DFT results

With r2SCAN meta-GGA, we obtain for CF-type CaAl2O4 (at 8 GPa) a lattice parameter a of 8.796 Å, a b of 2.836 Å, a unit cell dimension c of 10.20 Å, a crystallographic density D_x of 4.124 g/cm3, an average nearest-neighbor distance ⟨d_NN⟩ of 1.952 Å and a smallest first-neighbour distance of oxygen of 1.872 Å. Experiment gives CaAl2O4 (Pnma) a = 8.92, b = 2.871, c = 10.316 Å (powder, X-ray diffraction, on the paper's own axes). Experiment gives CaAl2O4 (monoclinic, P21/c) at ambient pressure a density of 2.98 g/cm³ (298 K).
Calculations on CsK2TlCl4 (space group P2/m, No. 10) (+1.5% equibiaxial strain in (010)) with r2SCAN meta-GGA yield a cell volume per atom of 34.9 Å^3/atom.
Calculations on C2H4N4 (space group P21/c, No. 14) (at 1 GPa) with CHGNet 0.3.0+D3(BJ) (machine-learned potential) yield a cell volume per atom of 9.5 Å^3/atom. As measured, C2H4N4 (P21/c) at ambient pressure has a volume of 10.23 Å³/atom (200 K, diffraction).
With SOGGA11, we obtain for MnNi2Zn (space group R-3m, No. 166) (using the MnIr2Zn cell parameters) a theoretical band-gap energy of 0.00 eV.